First-principles data

| formula | symmetry | case | functional | calculated band gap E_g [eV] | observed |
|---|---|---|---|---|---|
| tetragonal MgGeN2 | I-42d | (110) surface, 10.0 Å thick layer | rev-vdW-DF2 | 1.85 | MgGeN2 (Pna21): band gap = 4.28 eV (film, optical transmittance) |